CsSeF6 [R-3m]; r²SCAN; average volume per atom: 18.2 Å³/atom
Y5Al2Bi2 [Cmce]; r2SCAN+rVV10; average volume per atom: 28.1 Å³/atom
Cr3Fe2Si2 [R3m]; r²SCAN; average volume per atom: 11.2 Å³/atom
Y3Pd2Zn [P-3m1]; r²SCAN; average volume per atom: 21.8 Å³/atom
MgGaSb [Pnma]; r²SCAN; average volume per atom: 24.5 Å³/atom
ordered Ba1.5Sr0.5BeO3 [P-3m1]; r²SCAN; average volume per atom: 17.3 Å³/atom
Ba3Ce2NpN6 [C2/m]; r²SCAN; average volume per atom: 18.2 Å³/atom
K2Na2NpO4 [C2/m]; r²SCAN; average volume per atom: 17.7 Å³/atom
TlMgMnBr5 [C2/c]; r2SCAN+U+rVV10; average volume per atom: 30.7 Å³/atom
MgH4C4O6 [C2/c]; r²SCAN; average volume per atom: 9.5 Å³/atom; vs experiment: volume = 9.47 Å³/atom (293 K, diffraction)
ordered Mg1.5Zn0.5Au [P4/mmm]; r²SCAN; average volume per atom: 17.4 Å³/atom
Ca2VO4Br [Pbcm]; r²SCAN; average volume per atom: 15.7 Å³/atom
HfCo7 [P4/mmm]; r²SCAN; average volume per atom: 11.9 Å³/atom
Ba2AuI [R3m]; r2SCAN+rVV10; average volume per atom: 41.0 Å³/atom
YSc2Hf [R3m]; r²SCAN; average volume per atom: 26.1 Å³/atom
ordered ScHf0.5Ti0.5As2 [P2/m]; r²SCAN; average volume per atom: 19.5 Å³/atom
Tl2HfSnTe4 [P2/m]; r2SCAN+rVV10; average volume per atom: 32.5 Å³/atom
Ca2Ga [Pnma]; r²SCAN; average volume per atom: 29.1 Å³/atom
TlO(OH) [Pmn2_1]; r²SCAN; average volume per atom: 11.3 Å³/atom
Ti2FePdCu2Al2 [P-4m2]; r²SCAN; average volume per atom: 13.7 Å³/atom
Sr2Ni3RhAs4 [P-4m2]; r²SCAN; average volume per atom: 17.6 Å³/atom
Na3Sc2PuSe6 [C2/m]; r²SCAN; average volume per atom: 24.3 Å³/atom
ordered W0.25Mo0.75B [Imm2]; r²SCAN; average volume per atom: 10.3 Å³/atom
PuIF [P4/nmm]; r2SCAN+rVV10; average volume per atom: 23.9 Å³/atom
Pd3CuAg [P-1]; r²SCAN; average volume per atom: 14.8 Å³/atom
ZrMn2GeC [Cmcm]; r²SCAN; average volume per atom: 13.8 Å³/atom
RbTbTe2 [R-3m]; r2SCAN+rVV10; average volume per atom: 36.9 Å³/atom
NdYCu2O4 [P-3m1]; r²SCAN; average volume per atom: 16.3 Å³/atom
KZnGaCl4 [P2_1/m]; r2SCAN+rVV10; average volume per atom: 26.4 Å³/atom
Mg3Rh2Si3 [Pnma]; r²SCAN; average volume per atom: 16.6 Å³/atom
Ca2Ni2Cu [Immm]; r²SCAN; average volume per atom: 18.2 Å³/atom
C10H20N6NiO8S2 [P-1]; r2SCAN+rVV10; average volume per atom: 8.8 Å³/atom; vs experiment: volume = 9.36 Å³/atom (293 K, diffraction)